DFT results

In substituting for Al in CoAl (P4/mmm) (under -2% of biaxial strain in the (001) plane, 1 in 16) was studied in DFT (PBE) (remark: doubtful: the average over energy may be far from the value at the Fermi level itself, and can even change the other way), where its density of states within about 0.4 eV of the Fermi level equals 0.458 states/eV per atom.
Neutral antisite As on the In sublattice in orthorhombic InAl2P2As (Imm2) (30-site supercell, all Δμ = 0 relative to the elemental phases) was studied in MACE-MPA-0 (machine-learned potential), where its formation energy equals 1.36 eV.
Within Stillinger-Weber (force field), a (11-20)-oriented rhombohedral CdHgSeTe surface (R3m) (9.1 Å thick layer) is found to have a surface energy of 0.56 J/m2.
Within DFT (PBEsol), a neutral Ni-site vacancy (site 2 of 3) in tetragonal V13Ni3 (P4/mmm) (32 atoms per supercell) is found to have a mean outward shift of the defect site's first shell of neighbours of -0.125 Å and a largest shift of a host atom of 0.125 Å.
Ga substituting for Cd in otavite (CdCO3) (R-3c) (16.7% Ga) was studied in DFT (PBE), where its lattice constant a equals 4.965 Å, its lattice constant c equals 16.65 Å, its mean distance from the doped site to its 6 nearest neighbours equals 2.087 Å and its change in volume per atom equals -1.845 %.
A sheet of WSSe (R3m) (2 layers) was studied in DFT (PBE), where its calculated band gap equals 1.07 eV. Experiment gives WSSe (R3m) an optical gap of 1.77 eV (film, 1 layer, 295 K, micro-photoluminescence peak).
monoclinic Se7S (Cm) was studied in PBE+D3(BJ), where its volume equals 22.8 Å³/atom.
Within vdW-DF-cx, a neutral Ru vacancy in RuNi (R-3m) (32-atom cell) is found to have a density of states within about 0.4 eV of the Fermi level of 1.516 states/eV per atom.
Within DFT (PBEsol), tetragonal Fe2As (P4/nmm) is found to have a volume of 12.3 Å³/atom. As measured, Fe2As (P4/nmm) has a volume of 13.10 Å³/atom (diffraction).
Within DFT (PBEsol), Ge at the In position in ε-In2S3 (1-in-12 replacement) (remark: doubtful: the moment doesn't fit the electron count, so bands are partly filled on this k-mesh) is found to have a net spin moment of the cell of 0.875 μB and a largest spin moment on one atom of 0.148 μB.
a (010)-oriented monoclinic Al6As4SbP surface (Cm) (18.4 Å thick layer) was studied in PBEsol+D3(BJ), where its ionization energy equals 5.20 eV.
Within MACE-MPA-0 (machine-learned potential), rhombohedral LiSbTi2O6 (R3) is found to have a volume of 11.9 Å³/atom.